First-principles data

Task: estimate the HSE06 result for Cd3ZnS2Te2 [R3m] (+0.5% biaxial strain in the (0001) plane).
Answer: theoretical minimum direct band gap 0.978 eV, E_strain 0.407 meV per atom and average of the two in-plane principal stresses (tension taken as positive) 0.452 GPa

Q: What does HSE06+D3(BJ) give for C10H10Br2N2 [P-1] (at 3 GPa)?
A: The theoretical minimum direct band gap is 2.020 eV and the hole eff. mass (directional harmonic avg.) is 2.291 m_e.

Q: What does HSE06 give for higher manganese silicide Mn4Si7?
A: The theoretical minimum direct band gap is 1.512 eV.
When Mn4Si7 (P-4c2) is measured, the smallest direct gap is 0.9 eV (film, optical absorption).

Task: estimate the LDA result for C8H6S2 [P21/c] (+0.75% uniaxial strain along [001]).
Answer: theoretical minimum direct band gap 2.762 eV

Q: What does HSE06 give for Ge6SnSi3C6 [Pm] (+1% biaxial strain in the (001) plane)?
A: The theoretical minimum direct band gap is 0.854 eV, the E_strain is 3.157 meV per atom and the average of the two in-plane principal stresses (tension taken as positive) is 3.655 GPa.

Q: What does HSE06+D3(BJ) give for C8H18N4O6 [P21/c] (at 2 GPa)?
A: The theoretical minimum direct band gap is 5.069 eV.

Task: estimate the r2SCAN result for Mn2InTaO6 (manganese indium tantalum oxide) [R3].
Answer: theoretical minimum direct band gap 2.229 eV

Q: What does GAM give for the Cs-Au-Bi compound Cs2AuBi [Cmcm] (+1.5% biaxial strain in the (100) plane)?
A: The theoretical minimum direct band gap is 0.539 eV.

Q: What does HSE06@PBE give for CdHgZn2Te4 (cadmium mercury zinc telluride) [Cm] (+1% biaxial strain in the (001) plane)?
A: The theoretical minimum direct band gap is 1.005 eV.

Q: What does r2SCAN0 give for MgGa2HfO6 (magnesium gallium hafnium oxide) [R3]?
A: The theoretical minimum direct band gap is 6.667 eV and the median energy of optical transitions is 12.88 eV.

Task: estimate the HSE06 result for Cd2Hg2ZnSe3S2 [Cm] (+1% biaxial strain in the (100) plane).
Answer: theoretical minimum direct band gap 0.998 eV, E_strain 1.217 meV per atom and average of the two in-plane principal stresses (tension taken as positive) 0.819 GPa

Q: What does r2SCAN give for Cs2Cu2ZrTe4 (cesium copper zirconium telluride) [C222]?
A: The theoretical minimum direct band gap is 1.272 eV.